Calculated properties

Formula & Symmetry & Theory & Result & experimental value \\
\hline
K3(CO3)F & R-3c, No. 167 & PBE0 & calculated least direct gap 6.45 eV; density 2.47 g/cm³; energy above competing phases 6 meV/atom & - \\
Ca6Bi2O9 & P2, No. 3 & r2SCAN meta-GGA & calculated least direct gap 2.93 eV & - \\
KHBPO5 & Cc, No. 9 & HSE06 hybrid DFT & calculated least direct gap 7.46 eV & - \\
FeOF & Cmcm, No. 63 & r2SCAN+U & calculated least direct gap 2.36 eV & - \\
RbLiMgI4 & I-4, No. 82 & HSE06 hybrid DFT & calculated least direct gap 5.04 eV & - \\
BaMg2F6 & P-31m & HSE06 hybrid DFT & calculated least direct gap 9.08 eV; density 3.67 g/cm³; energy above competing phases -3 meV/atom & - \\
Na2HgO2 & I4/mmm, No. 139 & HSE06 hybrid DFT & calculated least direct gap 3.05 eV & - \\
TiGeO4 & Cmmm, No. 65 & HSE06 hybrid DFT & calculated least direct gap 2.90 eV & - \\
CsRbAu2I6 & Cm, No. 8 & HSEsol & calculated least direct gap 1.55 eV; density 5.44 g/cm³; energy above competing phases 36 meV/atom & - \\
AuSbCl7 & C2, No. 5 & HSE06 hybrid DFT & calculated least direct gap 2.28 eV & - \\
Ba2AsI & R-3m, No. 166 & HSE06 hybrid DFT & calculated least direct gap 1.91 eV; density 4.68 g/cm³ & - \\
MoO3 & Pm & HSE06 hybrid DFT & calculated least direct gap 1.83 eV & MoO3 (orthorhombic alpha-MoO3, Pnma): smallest direct gap 3.2 eV (nanostructure, diffuse reflectance spectroscopy) \\
LiRhS2 & R-3m, No. 166 & r2SCAN meta-GGA & calculated least direct gap 1.30 eV & - \\
K2GeP2 & Ibam & HSEsol & calculated least direct gap 2.13 eV; density 2.56 g/cm³; energy above competing phases -34 meV/atom & - \\
Au12S5Br2 & I-42m, No. 121 & HSE06 hybrid DFT & calculated least direct gap 1.89 eV & - \\
Li9Ta3N8 & P-3m1 & HSE06 hybrid DFT & calculated least direct gap 2.07 eV & - \\
alpha-BeCl2 & - & HSE06 hybrid DFT & calculated least direct gap 8.06 eV & - \\
CsVCl3 & P63/mmc, No. 194 & HSE06 hybrid DFT & calculated least direct gap 4.43 eV & - \\
Cs2Ni2I3Br3 & P63/mmc, No. 194 & r2SCAN+rVV10 & calculated least direct gap 1.45 eV & - \\
Pd3S4Br2 & C2/m & HSE06 hybrid DFT & calculated least direct gap 1.54 eV & - \\
LiTlCl2 & P63mc & HSE06 hybrid DFT & calculated least direct gap 4.36 eV & - \\
Sr2MnFeO5 & I4mm & r2SCAN meta-GGA & calculated least direct gap 1.32 eV & - \\
TeClF5 & P21 & r2SCAN+D4 & calculated least direct gap 3.88 eV & - \\
LaWN3 & Pna21 & HSE06 hybrid DFT & calculated least direct gap 1.46 eV & LaWN3 (R3c): smallest direct gap 2.2 eV (powder) \\